B2 uranium monoarsenide was studied in HSE06, where its volume per atom equals 22.0 Å3/atom. Experimentally, UAs (Fm-3m) has a volume of 23.96 Å³/atom (diffraction).
Within r2SCAN, Sn5Ru6P (Immm) is found to have an electronic density of states near the Fermi level (within about 0.4 eV) of 0.580 states/eV per atom.
Within HSE06, CdMg2As2O8 (P-1) (on the lattice of Mg2CuAs2O8) is found to have a calculated energy band gap of 4.54 eV.
Within SevenNet-0 (machine-learned potential), MgSr2Te3 (P-3m1) (P3m1 order with 33% unlike pairs) is found to have a total energy minus that of the P-3m1 configuration in which 33% of pairs are unlike of -0.001 meV atom⁻¹.
tetrabromomethane phase II (at 2 GPa) was studied in rVV10, where its volume per atom equals 25.6 Å3/atom. Experiment gives CBr4 (C2/c) at ambient pressure a volume of 31.88 Å³/atom (diffraction).
Within r2SCAN, Ti5In3 (Cmmm) is found to have a volume per atom of 18.6 Å3/atom.
Within PBEsol, RhKF6 (R-3) (+1% biaxial strain in the (10-10) plane) is found to have a volume per atom of 14.7 Å3/atom.
Within rev-vdW-DF2, F (I-43m) is found to have an average electron effective mass of 1.91 m₀.
Within HSE06, HfGeO4 (Cmmm) (-1.2% biaxial strain in the (100) plane) is found to have an onset energy of strong light absorption (abs. coeff. 10/μm) of 6.716 eV, a reflectance at 589 nm of 10.40 %, an index of refraction at 589 nm of 1.952, an extinction coefficient at 589 nm of 0.000, an index of refraction at 193 nm of 2.329 and an extinction coefficient at 193 nm of 0.100.
Within r²SCAN+D3(BJ), SnMgO2 (Imma) is found to have a ΔEf of -1.93 eV per atom.
Co7W (Fm-3m) was studied in r2SCAN (remark: without LO-TO splitting), where its top zone-centre optical mode equals 267 cm-1.
Ti4SrBa5O14 (Amm2) (+0.5% uniaxial strain along [001]) was studied in r2SCAN, where its volume per atom equals 14.1 Å3/atom.